## stishovite (SiO2) (No. 136), (100) surface plane, t_film = 6.3 Å
HSE06@PBE results
theoretical band gap: 6.70 eV
measured: bulk SiO2 (P42/mnm): optical gap 8.75 eV (single crystal, 290 K, optical absorption threshold)

## SnNbTi2 (No. 63), (001) surface plane, t_film = 4.7 Å
r2SCAN meta-GGA results
remark: doubtful: the cells may differ in a second way, such as a distortion that only some of them made, so their differences needn't come from the stated change
density of states within about 0.2 eV of the Fermi energy: 1.154 states/eV per atom

## AlPTe2Se2 (P1)
MACE-MPA-0 (machine-learned potential) results
bulk modulus B: 18 GPa

## Zr5YN6 (No. 12), neutral V_Zr (site 3 of 3), 36-atom cell, μi = μi(pure element)
r2SCAN meta-GGA results
E_f: 2.93 eV

## TiZrHfTe6 (No. 8)
r²SCAN+rVV10 results
density of states within about 0.4 eV of the Fermi energy: 0.344 states/eV per atom

## SnRbCl2I (No. 2), (110) surface plane, t_film = 9.2 Å
HLE16 results
theoretical band gap: 3.75 eV

## Ga2Al5P4As3 (R3m), neutral Al-on-As antisite (site 1 of 3), 42-atom cell, from the pure elements
HSE06 hybrid DFT results
remark: doubtful: it includes the strain energy of another functional's geometry
E_f: 4.01 eV

## Mn2CoO6 (C2/m)
HSE12s results
remark: not the ground state
theoretical band gap: 2.55 eV

## V4C2PS (No. 187)
HSE06 hybrid DFT results
remark: doubtful: it includes the strain energy of another functional's geometry
E_form: -0.83 eV atom⁻¹

## Zr8N2O3 (No. 12), (110) surface plane, t_film = 5.5 Å
r2SCAN meta-GGA results
work function Φ: 3.26 eV

## AlIn5Ga2Te2Se6 (Pm)
PET-MAD-S 1.6+D3(BJ) (machine-learned potential) results
bulk modulus B: 29 GPa

## RuCuAl4, (100) film, about 12 Å thick, with Ni for the outermost Al
r2SCAN meta-GGA results
work function Φ: 4.71 eV